DFT-r2SCAN gives CdCrB3O7 [Cmme] a maximum atom-resolved spin moment of 2.900 μ_B.

DFT-r2SCAN gives K$_{2}$FeC$_{2}$O$_{6}$ [No. 43] a maximum atom-resolved spin moment of 3.610 μ_B.

As measured, unstrained CsMnI3 (P63/mmc) has an ordered moment of 3.7 μB (powder, for Mn, neutron diffraction). DFT-PBE gives CsMnI3 [P63/mmc] (+3.6% shear strain between [1-100] and [0001]) a maximum atom-resolved spin moment of 4.224 μ_B, an elastic strain energy of 0.154 meV per atom and a σ$_{shear}$ of 0.034 GPa.

PBE+U gives the vanadium cobalt silver oxide V$_{3}$CoAg$_{3}$O$_{8}$ [No. 2] a maximum atom-resolved spin moment of 2.690 μ_B.

Experimentally, unstrained NiF2 (rutile, P42/mnm) has an ordered moment of 2 μB (for Ni). DFT-PBEsol gives rutile-type NiF$_{2}$ (+1.2% equibiaxial strain in (001)) a maximum atom-resolved spin moment of 1.615 μ_B, an elastic strain energy of 1.358 meV per atom and a mean in-plane stress (negative in compression) of 1.990 GPa.

PBE+U predicts that the cesium rubidium cobalt fluoride CsRb$_{2}$CoF$_{6}$ [No. 2] has a maximum atom-resolved spin moment of 3.270 μ_B.

DFT-PBE gives ordered Ni$_{2}$In$_{0.4}$Al$_{0.6}$ [No. 58] a maximum atom-resolved spin moment of 0.000 μ_B.

DFT (LDA) predicts that ordered MnSe$_{0.5}$Te$_{0.5}$ [No. 160] (antiferromagnetic order between adjacent (0001) planes) has a maximum atom-resolved spin moment of 4.131 μ_B.

DFT-PBE predicts that the potassium manganese arsenide K$_{7}$MnAs$_{4}$ [No. 31] has a maximum atom-resolved spin moment of 2.520 μ_B.

PBE+rVV10L predicts that Mn$_{2}$PCl [No. 187] has a maximum atom-resolved spin moment of 3.683 μ_B.

In experiments on unstrained VOCl (orthorhombic, Pmmn), the ordered moment is 1.48 μB (for V, 4 K). rVV10 gives VOCl [Pmmn] (+2.25% biaxial strain in the (001) plane) a maximum atom-resolved spin moment of 1.506 μ_B, an elastic strain energy of 8.026 meV per atom and a mean in-plane stress (negative in compression) of 3.311 GPa.

DFT-PBE gives the sodium strontium iron phosphide NaSr$_{4}$Fe$_{10}$P$_{10}$ [No. 87] a maximum atom-resolved spin moment of 0.000 μ_B.

PBE+U+D3(BJ) predicts that Na$_{2}$CuGe$_{2}$O$_{6}$ [No. 14] has a maximum atom-resolved spin moment of 0.659 μ_B.

Measurements on H2NiO2 (beta, brucite type, P-3m1) at ambient pressure find an ordered moment of 2 μB (powder, for Ni, neutron diffraction). rSCAN gives theophrastite (H$_{2}$NiO$_{2}$) (external pressure of 2 GPa) a maximum atom-resolved spin moment of 1.656 μ_B.

DFT-PBE gives the gadolinium copper oxide Gd$_{2}$CuO$_{4}$ [No. 139] (-0.5% uniaxial strain parallel to [001]) a maximum atom-resolved spin moment of 6.768 μ_B, an elastic strain energy of 0.295 meV per atom and an applied uniaxial stress (σ > 0 for tension) of -1.065 GPa.

optB86b-vdW+U gives the sodium cobalt oxide NaCoO$_{2}$ [No. 59] a maximum atom-resolved spin moment of 3.198 μ_B.